formula; symmetry; system; functional; remark; result; expt.
V4MoN5; R-3m; -; PBE; -; volume 9.0 Å³/atom; -
MoSe2; -; freestanding sheet; MS2; -; electron affinity 3.93 eV; -
LiAlH4; I41/a; +1% uniaxial strain along [001]; PBE+D3(BJ); doubtful; hole mass (harmonic mean over directions) 5.049 m_e; -
Hf3Ge; Pm-3n, #223; cell parameters taken from Nb3Ge; PBE; -; "mean distance to the nearest neighbour 2.658 Å; mean distance from the Hf site to its 14 nearest neighbours 3.000 Å"; -
Al4SbAs3; P-43m; +3% uniaxial strain along [001]; PBE; -; computed smallest direct gap 0.670 eV; -
ordered CdSe0.2Te0.8; I-4, #82; -; GLLB-SC; -; electron effective mass 0.09 m_e; -
Ti3Zn; Pm-3m; -; PBEsol; -; volume 15.5 Å³/atom; -
Ba2CaSn3O9; P4/mmm, #123; -; rigid-ion Morse (force field); -; lowest optical phonon at the zone centre (negative if imaginary) -47.91 cm⁻¹; -
dhcp Al; P63/mmc; at 6 GPa; optB88-vdW; -; volume 15.5 Å³/atom; Al (Fm-3m) at ambient pressure: volume 16.41 Å³/atom (diffraction)
ordered In0.5Sc0.5N; P4/mmm, #123; -; PBEsol; -; "elastic constant C33 310.9 GPa; elastic constant C44 129.2 GPa; Poisson's ratio (Hill average) 0.242; longitudinal speed of sound in a polycrystal 7.378 km/s; transverse speed of sound in a polycrystal 4.302 km/s; elastic Debye temperature 621.5 K"; -
Nb2MnSi6; C222, #21; biaxially strained by +3% in the (001) plane; PBEsol; -; magnetic moment 0.11 μB/atom; -
AlBN2; P-3m1, #164; -; PBE0@PBE; -; computed smallest direct gap 4.305 eV; -
Ag3Cu3Sn2; Pmm2, #25; biaxially strained by -0.5% in the (001) plane; LDA; -; "density of states within about 0.2 eV of the Fermi level 0.269 states/eV per atom; energy relative to the unstrained cell 0.315 meV/atom; mean in-plane stress, positive in tension -0.410 GPa"; -
ordered Cd0.25Hg0.25Zn0.5S; P3m1, #156; biaxially strained by -1% in the (0001) plane; Stillinger-Weber (force field); -; volume 22.0 Å³/atom; -
MgSnN2; P3m1, #156; -; B3LYP; -; computed band gap 1.14 eV; MgSnN2 (alloy, Fm-3m): band gap 2.3 eV
ordered AlP0.5As0.5; R3m, #160; cell parameters taken from Ga2PAs; GFN1-xTB (tight binding); -; "shear modulus (Hill average) 30.22 GPa; Young's modulus (Hill average) 74.32 GPa; elastic constant C11 92.28 GPa; elastic constant C12 27.43 GPa; elastic constant C13 19.20 GPa; elastic constant C33 96.22 GPa"; -
In4As3P; P-43m; +2.25% uniaxial strain along [001], other dimensions held; PBE; -; "energy relative to the unstrained cell 2.769 meV/atom; uniaxial stress, positive in tension 1.637 GPa"; -
AlB2-type ScB2; -; -; rSCAN; -; volume 10.0 Å³/atom; volume 10.08 Å³/atom (diffraction)
A15 Ta3Si; -; -; PBE; -; "density 14.08 g/cm³; mean distance to the nearest neighbour 2.639 Å; lattice constant a 5.126 Å; mean distance from the Ta site to its 14 nearest neighbours 2.978 Å"; Ta3Si (PTi3 type, P42/n): density 14.11 g/cm³
RuO2; P4_2/mnm, #136; -; PBEsol; -; density of states within about 0.2 eV of the Fermi level 0.569 states/eV per atom; -
rutile SnO2; -; biaxially strained by +2% in the (001) plane; HSE06@PBE; -; computed band gap 2.17 eV; unstrained SnO2 (rutile, P42/mnm): band gap 3.7 eV (0 K)
Mn3FeP4O16; Pm, #6; -; r2SCAN; -; largest spin moment on one atom 4.170 μB; -
Rb2PtC2; P-3m1; on the lattice of Cs2PtC2; r2SCAN; -; computed smallest direct gap 1.049 eV; -
MgTe; Fm-3m; -; HSE06@PBE; -; computed smallest direct gap 2.930 eV; MgTe (F-43m): band gap 3.6 eV
Se; Pbam, #55; -; r2SCAN+D4; -; "density of states within about 0.2 eV of the Fermi level 0.453 states/eV per atom; mean Fermi velocity 9.244 10⁵ m/s; energy relative to the P3221 structure 152.4 meV/atom"; -
Ca2TiZrO6; P4/mmm; -; r2SCAN; -; formation energy -3.42 eV/atom; -
TaW2MoS8; Pmm2, #25; ε = -3% along [100], all other strain components zero; r2SCAN+rVV10; -; "mean distance to the nearest neighbour 2.403 Å; shortest distance from W to its first shell of neighbours 2.399 Å; longest distance from W to its first shell of neighbours 2.421 Å"; -
Ga2GeSiO7; Cm, #8; -; PBEsol; -; "density 4.817 g/cm³; mean distance to the nearest neighbour 1.722 Å; lattice constant a 6.397 Å; lattice constant b 8.081 Å; lattice constant c 4.936 Å; β of the conventional cell 107.9 °"; -
AlB2N3; P6_3/mmc, #194; under 3 GPa; PBE+D3(BJ); -; volume 10.3 Å³/atom; -
ordered Ta0.5Nb0.5N; Pmm2, #25; -; PBE; -; formation energy -1.15 eV/atom; -
ordered Sn0.5Ge0.5; I2_12_12_1, #24; -; LDA; -; density of states within about 0.2 eV of the Fermi level 0.058 states/eV per atom; -
Ga2AlBAs4; Pm; -0.75% uniaxial strain along [100]; MS2; -; electron effective mass 0.21 m_e; -